First-principles data

| crystal | symmetry | system | observed | theory | remark | net moment [μB/atom] |
|---|---|---|---|---|---|---|
| Hg2MnPN4 | Fmm2 | - | - | WC | - | 0.00 |
| Mn (manganese) | Im-3m, No. 229 | at a pressure of 10 GPa | - | WC | doubtful | 0.57 |
| PtNO2F6 | Cmmm, No. 65 | at a pressure of 4 GPa | - | HSE06+D3(BJ) | - | 0.10 |
| Zn4NbCr | F-43m, No. 216 | - | - | TASK | - | 0.17 |
| VO (vanadium monoxide) | I-4m2, No. 119 | - | - | r2SCAN+SOC | - | 0.00 |
| ReMoS4 | P-6m2, No. 187 | - | - | mBEEF | - | 0.12 |
| CuNi5 | P-6m2, No. 187 | -0.75% equibiaxial strain in (0001) | - | DFT (LDA) | - | 0.43 |
| VZrS2Se2 | P-6m2, No. 187 | - | - | DFT (r2SCAN) | - | 0.18 |
| Cu3Ni2Co2 | Imm2, No. 44 | at a pressure of 16 GPa | - | vdW-DF2 | - | 0.53 |
| SrRuO3 (SRO) | I4/mcm, No. 140 | at a pressure of 1.5 GPa | SrRuO3 (orthorhombic distorted perovskite (GdFeO3 type), Pnma) at ambient pressure: saturation moment per atom = 0.28 μB (high-field magnetization) | BEEF-vdW | - | 0.40 |
| TaNiSr2O6 | Fm-3m, No. 225 | ferromagnetic | - | DFT (PBEsol) | - | 0.10 |
| PuB12 (plutonium dodecaboride) | Fm-3m, No. 225 | - | - | DFT (LDA) | - | 0.32 |